- orthorhombic La₂MnSbO₇ (space group Imma): r²SCAN+U gap slope with pressure 8.9 meV/GPa, calculated gap slope with log volume -1.46 eV, calculated least direct gap slope with log volume -1.46 eV, log moment slope with log volume 0.30, hydrostatic bulk modulus 164 GPa
- Cs3Sb2Br9 (space group P-3m1): r²SCAN+rVV10 gap slope with pressure -124 meV/GPa, calculated gap slope with log volume 1.95 eV, calculated least direct gap slope with log volume 1.95 eV, hydrostatic bulk modulus 15.7 GPa; vs lab value: bulk modulus 13.1 GPa (trigonal layered halide perovskite, powder, high-pressure synchrotron XRD)
- monoclinic ordered NbTe₀.₅S₁.₅ (space group Pm): r²SCAN+rVV10 gap slope with pressure -17.3 meV/GPa, calculated gap slope with log volume 0.56 eV, calculated least direct gap slope with log volume 0.31 eV, log moment slope with log volume 0.69, hydrostatic bulk modulus 32.1 GPa
- C10H9Mo2N3O8 (space group P-1): r²SCAN+rVV10 gap slope with pressure -159 meV/GPa, calculated gap slope with log volume 3.06 eV, hydrostatic bulk modulus 19.3 GPa
- rhombohedral TiSb₃(PO₄)₆ (space group R3): r²SCAN+U gap slope with pressure 2.8 meV/GPa, calculated gap slope with log volume -0.15 eV, hydrostatic bulk modulus 55.0 GPa
- tetragonal BaMg₂V₂O₈ (space group I4₁/acd): r2SCAN meta-GGA gap slope with pressure 14.4 meV/GPa, calculated gap slope with log volume -1.34 eV, calculated least direct gap slope with log volume -1.64 eV, hydrostatic bulk modulus 92.8 GPa
- monoclinic La₂SiO₅ (space group C2/c): r2SCAN meta-GGA gap slope with pressure 66.7 meV/GPa, calculated gap slope with log volume -4.75 eV, calculated least direct gap slope with log volume -4.75 eV, hydrostatic bulk modulus 71.2 GPa
- orthorhombic K₃Y(BO₃)₂ (space group Pnnm): r2SCAN meta-GGA gap slope with pressure 78.5 meV/GPa, calculated gap slope with log volume -5.29 eV, calculated least direct gap slope with log volume -5.29 eV, hydrostatic bulk modulus 67.3 GPa